With r2SCAN+rVV10, we obtain for FeAu5 in Cmmm an atomic volume of 16.6 Å³ per atom.

With MACE-MPA-0 (machine-learned potential), we obtain for Ta$_2$Mn$_2$Ir$_3$Rh in Fmmm an atomic volume of 14.8 Å³ per atom.

Calculations on bcc rhodium with r2SCAN-L yield an atomic volume of 14.5 Å³ per atom. Experimentally, Rh (Fm-3m) has a volume of 13.75 Å³/atom (diffraction).

With HSE06, we obtain for ScMo$_5$ in C2/m (biaxial ε$_∥$ = +0.75%, (001) plane) an atomic volume of 16.2 Å³ per atom.

Calculations on BaZn$_2$N$_2$ in P$\bar{3}$m1 with BEEF-vdW yield an atomic volume of 15.4 Å³ per atom.

Calculations on Al3BP4 in Pmm2 with PET-OMAD-S (machine-learned potential) yield an atomic volume of 18.0 Å³ per atom.

Calculations on BaCaSn in Pnma with r²SCAN yield an atomic volume of 38.1 Å³ per atom.

Calculations on Cd$_3$Be$_3$S$_2$Se$_4$ in P3m1 with AM05 yield an atomic volume of 21.4 Å³ per atom.